Compound, Space group, observed, Theory, Formation enthalpy [eV per atom]
V5Ge3 (vanadium germanide), "I4/mcm, #140", "formation enthalpy -331.8 kJ/mol (tetragonal, 298 K)", PBE, -0.37
ICl, "P21/c, #14", formation enthalpy -8.03 kcal/mol (298 K), r2SCANh, -0.19
Lu5Ge3, P63/mcm, "formation enthalpy -745 kJ/mol (give or take 0.023, at 298 K)", "PET-OMat (a learned potential that was trained on PBE), at its own relaxed structure and not DFT's", -0.79
Na2IrO3, C2/m, -, RPBE, -1.06